Computed values

Ti3Pt3Ge2Si [P3m1] was studied in HSE, where its calculated smallest direct gap equals 2.179 eV.
Te2Se [P63mc] (at 3 GPa) was studied in DFT-LDA, where its calculated smallest direct gap equals 0.363 eV.
Sr6SiGeO2 [Imm2] (at 1.5 GPa) was studied in revPBE0, where its calculated smallest direct gap equals 1.246 eV.
CdRbP [P63/mmc] was studied in HSE, where its calculated smallest direct gap equals 0.850 eV.
Within GW (G0W0 from r2SCAN), Sr2Sc2O5 [C2/m] (at 10 GPa) is found to have a calculated smallest direct gap of 5.347 eV.
Within evGW0@r2SCAN, ReLi3O4 [I-42m] (at 10 GPa) is found to have a calculated smallest direct gap of 2.346 eV.
Within rSCAN, InAlPAs [Pmm2] (+3% biaxial strain in the (001) plane) is found to have a calculated smallest direct gap of 1.457 eV.
MgCsSbBr6 [P312] (at 1.5 GPa) was studied in HSE, where its calculated smallest direct gap equals 3.686 eV.
HgTl2SiSe4 [I-42m] was studied in HSE, where its calculated smallest direct gap equals 1.470 eV.
SnIn2ZnAs4 [I-42m] was studied in MGGAC, where its calculated smallest direct gap equals 1.050 eV.
InAlP2 [I-42d] (-1.5% biaxial strain in the (001) plane) was studied in LAK, where its calculated smallest direct gap equals 2.496 eV. In the lab, In0.5Al0.5P (zincblende random alloy, F-43m) shows a smallest direct gap of 2.6 eV (film, low-temperature optical absorption).
Within r²SCAN, YGaCO [R-3m] (-3% uniaxial strain along [1-100]) is found to have a calculated smallest direct gap of 1.891 eV.
Ti2Rh2SbAs [P-4m2] was studied in HSE, where its calculated smallest direct gap equals 1.506 eV, its hole mass (harmonic mean over directions) equals 0.543 m_e, its shear modulus (Hill average) equals 66.16 GPa, its Young's modulus (Hill average) equals 175.7 GPa, its elastic constant C11 equals 262.9 GPa and its elastic constant C12 equals 111.8 GPa.
Within r2SCANh, Sr4ZnCdP2As2 [Pm] is found to have a calculated smallest direct gap of 1.210 eV.
In4TeSe2S [Cm] ((100) plane strained biaxially by -3%) was studied in HSE06+D3(BJ), where its calculated smallest direct gap equals 1.690 eV, its energy relative to the unstrained cell equals 14.93 meV/atom and its mean in-plane stress, positive in tension equals -2.880 GPa.
Within r²SCAN, ordered AlAs0.5Sb0.5 [Pmm2] (using the Ga2AsSb cell parameters) is found to have a calculated smallest direct gap of 0.940 eV.
Within r2SCANh, Zn3Cd3SeTe5 [P3m1] (+3% strain along [0001], no Poisson relaxation) is found to have a calculated smallest direct gap of 1.137 eV.
In2LaCsI6 [R3] was studied in rev-vdW-DF2, where its calculated smallest direct gap equals 1.958 eV.
MgSiO3 [R32] was studied in BLYP, where its calculated smallest direct gap equals 5.642 eV. As measured, MgSiO3 (enstatite, Pbca) has a band gap of 8.8 eV (300 K, normal-incidence specular reflectance).
YLiRb2I6 [Fm-3m] (using the Cs2LiYI6 cell parameters) was studied in HSE, where its calculated smallest direct gap equals 4.057 eV.
MgMoN2 [P63/mmc] (+2% biaxial strain in the (0001) plane) was studied in HSE, where its calculated smallest direct gap equals 2.324 eV.
Within TASK, AlInCu2Se4 [I-4] ((001) plane strained biaxially by -0.75%) is found to have a calculated smallest direct gap of 1.249 eV.
Within HSE, AlB2N3 [P-4m2] (at 1.5 GPa) is found to have a calculated smallest direct gap of 4.712 eV.
ordered Ga0.2Al0.8P [R3m] was studied in r2SCAN+D3(BJ), where its calculated smallest direct gap equals 2.658 eV.
Within HSE, ZnGeN2 [I-42d] is found to have a calculated smallest direct gap of 3.007 eV. As measured, ZnGeN2 (Pna21) has a band gap of 3.2 eV.
Within HISS, Zr2SSeTe2 [R3m] is found to have a calculated smallest direct gap of 1.502 eV.
Within HSE, Al3PAsSb [Cm] (+2.25% [010]/[001] shear strain) is found to have a calculated smallest direct gap of 1.467 eV, an energy relative to the unstrained cell of 1.688 meV/atom and a shear stress of 0.998 GPa.
Within LDA (VWN), Cs2KAt3 [P-3m1] (on the lattice of Rb2KAt3) is found to have a calculated smallest direct gap of 2.901 eV.
Within MS1, ZnTe [P-3m1] is found to have a calculated smallest direct gap of 0.960 eV. Experiment gives ZnTe (zinc blende, F-43m) a band gap of 2.25 eV.
Within HSE, HfSiGe2O8 [Cmmm] is found to have a calculated smallest direct gap of 4.293 eV.
Within HISS, CuAuCs4As2 [C2/m] (+1.5% strain along [100], no Poisson relaxation) is found to have a calculated smallest direct gap of 1.813 eV.
Within HSE, AuKS [Cmcm] is found to have a calculated smallest direct gap of 3.184 eV.